Computed values

We ran r2SCAN+rVV10 on K2In2Te3 (space group C2/m) and found that its bulk modulus is 21 GPa. We ran r2SCAN+rVV10 on α″-As₂Cd₃ and found that its bulk modulus is 56 GPa. Measurements on As2Cd3 (tetragonal phase I, I41/acd) find a bulk modulus of 54 GPa (300 K, high-pressure powder XRD). When Ga₂SiTa₅ (space group I4/mcm, tetragonal) is calculated with DFT (r2SCAN), the bulk modulus is 205 GPa. We ran DFT (PBEsol) on As₄CaCo₄La (space group P4/mmm, tetragonal) and found that its bulk modulus is 106 GPa. We ran r2SCAN+rVV10 on Cd₂Hg (space group I4/mmm, tetragonal) and found that its bulk modulus is 56 GPa. We ran r2SCAN+rVV10 on Rb₂Te₃Zr (space group P2₁/c, monoclinic) and found that its bulk modulus is 16 GPa. When NaSb4Te7 (space group P-3m1) is calculated with r2SCAN+rVV10, the bulk modulus is 32 GPa. When Er3Ni6Si2 (space group Im-3m) is calculated with DFT (r2SCAN), the bulk modulus is 135 GPa. When Ti2VPd (space group P4/mmm) is calculated with DFT (r2SCAN), the bulk modulus is 141 GPa. When Sc5MgAu6 (space group Immm) is calculated with r2SCAN+rVV10, the bulk modulus is 111 GPa. When Li₃S₄Sb (space group Pmn2₁, orthorhombic) is calculated with r2SCAN+rVV10, the bulk modulus is 32 GPa. We ran DFT (r2SCAN) on Ge₆HfMn₆ (space group P6/mmm, hexagonal) and found that its bulk modulus is 147 GPa. We ran r2SCAN+rVV10 on Pd₃Ta₄Te₁₆ (space group C2/m, monoclinic) and found that its bulk modulus is 36 GPa. When EuSi (space group Cmcm, orthorhombic) is calculated with DFT (r2SCAN), the bulk modulus is 54 GPa. When ordered Hf₀.₂Ti₀.₈Te₂ (space group P3̄m1, trigonal) is calculated with r2SCAN+rVV10, the bulk modulus is 30 GPa. We ran DFT (r2SCAN) on Al₂Cu₉Y₃ (space group Immm, orthorhombic) and found that its bulk modulus is 106 GPa. We ran DFT (r2SCAN) on HfO₆Sc₃ (space group P2₁/m, monoclinic) and found that its bulk modulus is 203 GPa. We ran r2SCAN+rVV10 on InKTe₂ (space group I4/mcm, tetragonal) (spin-unpolarized) and found that its bulk modulus is 22 GPa. We ran DFT (r2SCAN) on AsC₈La₈Zn₇ (space group Cm, monoclinic) and found that its bulk modulus is 69 GPa. When Pd5Sn3 (space group Cmmm) is calculated with DFT (r2SCAN), the bulk modulus is 140 GPa. We ran DFT (r2SCAN) on Ni₃Ru₃Ta₂ (space group P6̄m2, hexagonal) and found that its bulk modulus is 265 GPa. When Au₃Ga₅Na₂ (space group Cmc2₁, orthorhombic) is calculated with DFT (r2SCAN), the bulk modulus is 68 GPa. When TbPt2In (space group Pnma) is calculated with DFT (r2SCAN), the bulk modulus is 121 GPa. We ran DFT (r2SCAN) on ErGeTi (space group P4/nmm, tetragonal) and found that its bulk modulus is 96 GPa. We ran r2SCAN+U on Bi2Mn13Al4Ge2O28 (space group C2/m) and found that its bulk modulus is 138 GPa. When BeCaGd₂O₅ (space group Pna2₁, orthorhombic) is calculated with DFT (r2SCAN), the bulk modulus is 160 GPa. We ran DFT (r2SCAN) on CuNSr (space group Pnma, orthorhombic) and found that its bulk modulus is 74 GPa. When rock salt IRb is calculated with DFT (r2SCAN), the bulk modulus is 11 GPa. When it is measured, the bulk modulus is 11.08 GPa (NaCl structure, 298 K, from single-crystal elastic constants). We ran r2SCAN+rVV10 on Al₃₁Bi₁₆NiSb₁₆ (space group C2, monoclinic) and found that its bulk modulus is 52 GPa. We ran DFT (r2SCAN) on AlAu₂Pd₈ (space group C2/m, monoclinic) and found that its bulk modulus is 177 GPa. We ran DFT (r2SCAN) on Al₂SiTi (space group I4/mmm, tetragonal) and found that its bulk modulus is 125 GPa. We ran DFT (r2SCAN) on Al₂MnSi (space group P4₂/mnm, tetragonal) and found that its bulk modulus is 131 GPa.